DFT results

DFT-PBEsol predicts that ordered Mg₀.₇₅Zn₀.₂₅O (Pm3̄m, No. 221) has a K_0 of 168 GPa.
SevenNet-l3i5 (machine-learned potential) predicts that Co₂PtNi₅ (P4/mmm, No. 123) has a K_0 of 245 GPa.
DFT (r2SCAN) gives anduoite (ruthenium diarsenide) a K_0 of 162 GPa.
LAK gives Ag3Pt (Pm-3m) a K_0 of 96 GPa.
EAM (force field) predicts that dhcp palladium (initial space group P63/mmc) has a K_0 of 195 GPa. When Pd (cubic, Fm-3m) is measured, the bulk modulus is 193.06 GPa (298 K).
SevenNet-0 (machine-learned potential) predicts that Cr2WTa3C6 (P3) has a K_0 of 239 GPa.
DFT-PBEsol gives wurtzite indium monoarsenide (P6₃mc, No. 186) a K_0 of 57 GPa. In the lab, InAs (phase not stated) shows a bulk modulus of 57.9 GPa (293 K, from single-crystal elastic constants).
DFT (LDA) gives LaBiAl2O6 (P4/mmm) a K_0 of 220 GPa.
DFT (r2SCAN) gives stannous telluride (Fm3̄m, No. 225) (in the unit cell of GeTe) a K_0 of 94 GPa. As measured, unstrained SnTe (rock-salt, Fm-3m) has a bulk modulus of 42 GPa.
MACE-MPA-0 (machine-learned potential) gives Sr₂LaTaN₄ (C2/m, No. 12) a K_0 of 116 GPa.
SevenNet-l3i5+D3(BJ) (machine-learned potential) gives ZnTlInO₄ (R3m, No. 160) a K_0 of 129 GPa.
EAM (force field) gives CoPtAl (P3m1) (remark: doubtful: it relaxed to a cell whose proportions differ from the given one's by over 8%) a K_0 of 177 GPa.
DFT (r2SCAN) predicts that KO3Cl phase II (R3m) has a K_0 of 19 GPa.
SevenNet-0 (machine-learned potential) gives HfTa₂W₄N₇ (C2/m, No. 12) a K_0 of 295 GPa.
DFT (r2SCAN) predicts that hexagonal tantalum disilicide has a K_0 of 196 GPa. In experiments on it, the bulk modulus is 192.5 GPa (295 K, resonant ultrasound spectroscopy).
MACE-MPA-0 (machine-learned potential) predicts that lead metatantalate (R3, No. 146) has a K_0 of 81 GPa.